With HSE06@PBE, we obtain for Ge2 O8 Si1 Sn1 (#44) a calculated VBM–CBM gap of 3.63 eV.

With DFT (LDA), we obtain for a sheet of Si3C5 (Cm) (2 layers) a calculated VBM–CBM gap of 0.60 eV.

With DFT-PBE, we obtain for a (110) film of IrV (about 8 Å thick) a calculated VBM–CBM gap of 0.00 eV.

Calculations on a 2D form of beta-GaS (#194) (N = 3 layers) with r2SCAN+D4 yield a calculated VBM–CBM gap of 2.18 eV. As measured, GaS (2H hexagonal, P63/mmc) has a band gap of 2.7 eV (few layers, 5 layers, spectroscopic imaging ellipsometry).

With r2SCANh, we obtain for MgCdZnHgTe4 (Aem2) a calculated VBM–CBM gap of 1.63 eV.

Calculations on the Hf1 O6 Sn1 Sr2(100) surface (#87) (5.8 Å thick layer) with DFT-PBEsol yield a calculated VBM–CBM gap of 2.89 eV.

With HSEsol, we obtain for the (001) surface of monoclinic ZrO2 (P21/c) (10.6 Å film) (remark: doubtful: the cells may differ in a second way, such as a distortion that only some of them made, so their differences needn't come from the stated change) a calculated VBM–CBM gap of 5.42 eV. Experimentally, bulk ZrO2 (P21/c) has a band gap of 5.5 eV.

With HSE06@PBE, we obtain for the (100) surface of In2AlP2Sb (Imm2) (10.5 Å film) a calculated VBM–CBM gap of 1.28 eV.